DFT results

Task: estimate the HSE03 result for GeSi2 (I-4m2).
Answer: theoretical energy gap 0.95 eV

Q: What does PBEsol give for HgPb3F8 (Pm-3m)?
A: The theoretical energy gap is 3.00 eV.

Task: estimate the PBEsol result for CaZnSe2 (P3m1).
Answer: effective mass of electrons 0.14 m_e

Task: estimate the PBEsol result for LaIrSi3 (I4mm).
Answer: heat of formation -0.92 eV/atom

Task: estimate the r2SCAN result for HfZr2C3 (I4/mmm).
Answer: D(E) averaged from about 0.2 eV below to about 0.2 eV above E_F 0.121 states/eV per atom, ħω_p (directional average) 3.106 eV, ω_p (basal plane) 3.076 eV, ω_p ∥ c 3.164 eV, mean ρ_0 × λ over crystal directions 34.00 10⁻¹⁶ Ω m² and in-plane ρ_0 × λ (⊥ c) 35.30 10⁻¹⁶ Ω m²

Task: estimate the PET-MAD-S 1.6 (machine-learned potential) result for B2 ZrRu (Pm-3m) ((001) in-plane biaxial strain of +3%, no out-of-plane cell relaxation).
Answer: elastic strain energy 34.68 meV/atom and mean biaxial stress (tension positive) 9.847 GPa

Q: What does vdW-DF2 give for HfTaSi (Ima2)?
A: The D(E) averaged from about 0.2 eV below to about 0.2 eV above E_F is 0.560 states/eV per atom.

Task: estimate the PBE result for B1 LiH (under 5 GPa).
Answer: theoretical min. direct gap 2.890 eV

Q: What does PET-OMat-S (machine-learned potential) give for layered LiRhO2 (uniaxial strain ∥ [11-20]: +1.6%, transverse dimensions constant)?
A: The elastic strain energy is 1.853 meV/atom and the uniaxial normal stress (compression negative) is 3.889 GPa.

Q: What does LDA give for B2 CoAl (Pm-3m) (+0.75% biaxial strain in the (111) plane)?
A: The D(E) averaged from about 0.2 eV below to about 0.2 eV above E_F is 0.444 states/eV per atom, the average Fermi velocity is 3.188 10⁵ m/s, the elastic strain energy is 1.670 meV/atom and the mean biaxial stress (tension positive) is 3.485 GPa.

Q: What does PBEsol give for L12 Pd3Sn (Pm-3m)?
A: The heat of formation is -0.54 eV/atom.

Task: estimate the LDA result for alpha-MoB2 (remark: without LO-TO splitting).
Answer: highest Γ-point phonon frequency 857 1/cm

Experimentally, CaSi2 (R-3m) has a resistivity of 33.2 μΩ cm (3-layer polytype, polycrystal, 273 K).
Task: estimate the r2SCAN result for hR3-CaSi2 (remark: doubtful).
Answer: ρ_ab (phonon-limited, 300 K) 50.04 μΩ-cm, phonon-limited electrical resistivity ρ_c at 300 K 33.19 μΩ-cm, λ_ep 0.157 and 300 K electron mean free path 15.20 nm

In the lab, K4ZnAs2 (R-3m) at ambient pressure shows a volume of 36.67 Å³/atom (293 K, diffraction).
Q: What does r2SCAN give for K4ZnAs2 (R-3m) (under 1.5 GPa)?
A: The volume is 33.8 Å³ per atom.

Q: What does r2SCAN give for IrPd (P4/mmm)?
A: The volume is 14.5 Å³ per atom.

Task: estimate the EAM (force field) result for Ta2AgAl5 (P4/mmm).
Answer: volume 16.9 Å³ per atom